Calculated properties

- Ta-Mo compound TaMo₂ [I4/mmm]: PBE V/N 17 Å^3/atom
- Ru-Ir-Cu-Ag compound RuIrCuAg [P4mm]: r²SCAN ρ_0λ within the basal plane 8.349 10⁻¹⁶ Ω m², product of resistivity and electron mean free path along the c direction 19.04 10⁻¹⁶ Ω m², Poisson's ratio (Voigt–Reuss–Hill average) 0.289, isotropic aggregate V_P 4.928 km/s, transverse sound velocity v_t of the polycrystalline aggregate 2.685 km/s, Debye temperature from elastic constants 368.5 K
- ordered Mg₀.₅Zn₀.₅O [R3̄m], ε_biax = +0.75% in the (112̄0) plane: PBEsol lattice parameter c 14.73 Å, ρ 5.242 g cm⁻³, average nearest-neighbor distance ⟨d_NN⟩ 2.114 Å, shortest bond length from Zn to its first coordination sphere 2.143 Å, longest center-to-vertex distance in the Zn coordination polyhedron 2.159 Å, relative change in the (112̄0) interplanar spacing -0.490 %
- Ti₂TaC₂N [P3̄m1]: PBEsol electron-phonon resistivity at 300 K 15 uOhm cm
- rutile ZnF2 [P42/mnm]: HSE06@PBE computed direct band gap 6.111 eV; vs measured: band gap 7.0 eV
- rock-salt CaSe [Fm3̄m], +1.5% uniaxial deformation along [001]: PBEsol (remark: doubtful) conduction-band effective mass 0.38 m₀
- Cs-Au compound CsAu [Pm3̄m], ε_biax = +0.5% in the (001) plane: PBEsol+D3(BJ) E(ε) − E(0) 0.094 meV atom⁻¹, average in-plane stress (σ_xx + σ_yy)/2 (tensile > 0) 0.105 GPa
- indium aluminum oxide (InAlO₃) [R3m], ε_biax = +1.2% in the (0001) plane: MACE-MPA-0 (machine-learned potential) V/N 11 Å^3/atom
- wurtzite ZnSe: PBE0@PBE computed direct band gap 3.154 eV; vs measured: band gap 2.79 eV (single crystal, 295 K, photoconductivity maximum)
- AlPO₄ [I4̄]: PET-MAD-S 1.6 (machine-learned potential) V/N 15 Å^3/atom; vs measured: AlPO4 (P3221): volume 12.88 Å³/atom (298 K, diffraction)
- anatase TiO2 [I41/amd], at 4.5 GPa: GFN1-xTB (tight binding) V/N 10 Å^3/atom; vs measured: TiO2 (I41/amd) at ambient pressure: volume 11.37 Å³/atom (298 K, diffraction)
- zinc-blende Si₀.₅Ge₀.₅ [F4̄3m], ε_biax = -1.6% in the (001) plane: PBE computed direct band gap 1.417 eV